formula, space group, case, theory, atomic volume [A^3/atom], measured
rock-salt ZrC, Fm-3m, +1.5% biaxial strain in the (001) plane, PET-OMAD-S (machine-learned potential), 13.0, "unstrained ZrC (Fm-3m): volume = 12.98 Å³/atom (298 K, diffraction)"